r2SCAN predicts that Ti4N (space group Pm-3m) has an a-axis lattice constant of 4.158 Å, a density of 4.746 g/cm3, an avg. NN distance rNN of 2.251 Å and a mean N–neighbor distance (6 nearest neighbors) of 2.079 Å. r2SCAN+rVV10 predicts that BN (space group Fmm2) (+2% (010) biaxial strain) has an a-axis lattice constant of 2.554 Å, a cell parameter along the b axis of 6.545 Å, a lattice parameter c of 4.416 Å, a density of 2.233 g/cm3, an avg. NN distance rNN of 1.473 Å and a shortest center-to-vertex distance in the B coordination polyhedron of 1.473 Å. In experiments on unstrained BN (cubic, F-43m), the density is 3.49 g/cm³ (polycrystal, compact pressed at 2440 C, no residual graphitic BN, water immersion). r2SCAN predicts that PtRh2Sc3 (space group P4/mmm) has an a-axis lattice constant of 3.228 Å, a lattice parameter c of 9.757 Å, a density of 8.748 g/cm3 and an avg. NN distance rNN of 2.798 Å. HSE06+D3 gives ordered BiSeI0.5Br0.5 (space group Pm) (uniaxial strain ∥ [001]: +2.4%) an a-axis lattice constant of 6.558 Å, a cell parameter along the b axis of 4.185 Å, a lattice parameter c of 7.617 Å, a density of 6.218 g/cm3, an avg. NN distance rNN of 2.893 Å and a shortest center-to-vertex distance in the I coordination polyhedron of 3.225 Å. PBEsol gives KN3 (space group R-3m) an a-axis lattice constant of 4.163 Å, a lattice parameter c of 16.13 Å, a density of 1.669 g/cm3, an avg. NN distance rNN of 1.595 Å and a mean K–neighbor distance (6 nearest neighbors) of 2.837 Å. As measured, KN3 (I4/mcm) has a density of 2.04 g/cm³ (293 K). HSE06 gives SeO2 (space group Fdd2) (remark: doubtful: two programs disagree under PBEsol) an a-axis lattice constant of 8.032 Å and a lattice parameter c of 4.354 Å. r2SCAN gives YSi2 (space group P6/mmm) (uniaxial strain ∥ [0001]: +1.6%) an a-axis lattice constant of 4.069 Å, a lattice parameter c of 4.045 Å, a density of 4.154 g/cm3, an avg. NN distance rNN of 2.599 Å, a shortest center-to-vertex distance in the Si coordination polyhedron of 2.349 Å and a longest Si–neighbour distance in the first coordination sphere of 2.349 Å. Experimentally, unstrained YSi2 (P6/mmm) has a = 3.83, c = 4.14 Å (diffraction). Experimentally, unstrained YSi2 (hexagonal, P6/mmm) has a density of 4.265 g/cm³ (X-ray). PBEsol predicts that TiSiO4 (space group I-4) (-1.5% (001) biaxial strain) has an a-axis lattice constant of 5.495 Å.